Computed values

We ran DFT-r2SCAN on Cd$_{2}$LiK$_{3}$F$_{9}$ (P-3m1, No. 164) and found that its volume is 14.9 Å³/atom. We ran r2SCAN+rVV10 on UNa$_{7}$Se$_{6}$ (R3, No. 146) and found that its volume is 26.8 Å³/atom. When C$_{13}$H$_{13}$NO$_{3}$ (P2$_{1}$, No. 4) is calculated with r2SCAN+rVV10, the volume is 8.9 Å³/atom. We ran DFT-r2SCAN on Rh$_{3}$La (P6$_{3}$/mmc, No. 194) and found that its volume is 18.1 Å³/atom. Measurements on Rh3La (R-3m) find a volume of 18.06 Å³/atom (diffraction). We ran DFT-r2SCAN on IrNiZr (P6$_{3}$/mmc, No. 194) and found that its volume is 15.0 Å³/atom. When RhTlNa$_{2}$O$_{4}$ (P2/m, No. 10) is calculated with DFT-r2SCAN, the volume is 12.1 Å³/atom. We ran DFT-r2SCAN on SnLi$_{2}$ (Cmcm, No. 63) and found that its volume is 18.6 Å³/atom. We ran DFT-r2SCAN on platinum (Im-3m, No. 229) and found that its volume is 15.5 Å³/atom. As measured, Pt (Fm-3m) has a volume of 15.08 Å³/atom (diffraction). We ran DFT-r2SCAN on Ga$_{3}$RhNi$_{12}$ (P4/mmm, No. 123) and found that its volume is 11.2 Å³/atom. When InHTe (C2/m, No. 12) is calculated with r2SCAN+rVV10, the volume is 28.9 Å³/atom. We ran DFT-r2SCAN on ZnCu$_{8}$Pd$_{2}$ (P-1, No. 2) and found that its volume is 12.3 Å³/atom. When Zn$_{7}$NiCa$_{2}$ (P-4m2, No. 115) is calculated with DFT-r2SCAN, the volume is 17.8 Å³/atom. We ran r2SCAN+U on Na2BiMoF8 (P2/m) and found that its volume is 13.5 Å³/atom. When CoCu2O7Ra2Y (Pmmm) is calculated with r2SCAN+U, the volume is 14.0 Å³/atom. We ran DFT-r2SCAN on Zn$_{6}$IrRhSr$_{2}$ (R-3m, No. 166) and found that its volume is 21.3 Å³/atom. We ran DFT-r2SCAN on Tl$_{2}$GeBr$_{2}$F$_{2}$ (I4/mmm, No. 139) and found that its volume is 24.5 Å³/atom. We ran DFT-r2SCAN on Pt$_{6}$Ni$_{2}$W (C2/m, No. 12) and found that its volume is 14.3 Å³/atom. When GdAlH6 (R-3m) is calculated with DFT-r2SCAN, the volume is 8.6 Å³/atom. We ran r2SCAN+rVV10 on Cd$_{2}$Cu$_{2}$Ba$_{3}$Sb$_{4}$ (P-3m1, No. 164) and found that its volume is 30.2 Å³/atom. When CeSrO$_{2}$Br (Cmc2$_{1}$, No. 36) is calculated with r2SCAN+U, the volume is 22.5 Å³/atom. We ran DFT-r2SCAN on In$_{3}$CuY$_{2}$ (P3m1, No. 156) and found that its volume is 23.8 Å³/atom. When Cu$_{6}$Mg$_{6}$Y (Immm, No. 71) is calculated with DFT-r2SCAN, the volume is 16.5 Å³/atom. When Ca3Y5Se8 (R-3m) is calculated with DFT-r2SCAN, the volume is 24.5 Å³/atom. We ran DFT-r2SCAN on Pt6Zn5Ge (Immm) and found that its volume is 14.4 Å³/atom. When BaRuVO6 (P312) is calculated with DFT-r2SCAN, the volume is 14.4 Å³/atom. We ran DFT-r2SCAN on In$_{2}$ScK$_{3}$O$_{6}$ (C2/m, No. 12) and found that its volume is 14.2 Å³/atom. We ran r2SCAN+rVV10 on Sc$_{3}$MnRb$_{3}$S$_{8}$ (R-3m, No. 166) and found that its volume is 24.5 Å³/atom. When Al$_{3}$ZnBa$_{4}$ (Pmm2, No. 25) is calculated with DFT-r2SCAN, the volume is 36.9 Å³/atom. When Ti2Cu2In (P4/mbm) is calculated with DFT-r2SCAN, the volume is 15.6 Å³/atom. When K3BiOs2O9 (P-3m1) is calculated with DFT-r2SCAN, the volume is 13.6 Å³/atom. We ran DFT-r2SCAN on Y3GaS2 (Immm) and found that its volume is 22.7 Å³/atom. We ran DFT-r2SCAN on Zn$_{2}$AgBa (Cmcm, No. 63) and found that its volume is 25.1 Å³/atom.